First-principles data

In the lab, unstrained SiC (F-43m) shows a volume of 10.35 Å³/atom (diffraction). At the PBE+D3 level, 3C-SiC (biaxially strained by +1.5% in the (111) plane) shows a cell volume per atom of 10.7 Å³ per atom.
At the PET-MAD-S 1.6 (machine-learned potential) level, HfZr3Si2Ge2 (Pm) shows a cell volume per atom of 18.0 Å³ per atom.
At the PBE level, NbS2 (I4_1/amd) shows a cell volume per atom of 19.4 Å³ per atom.
At the PBEsol level, TiSi3O8 (P-4m2) (at 6 GPa) shows a cell volume per atom of 18.0 Å³ per atom.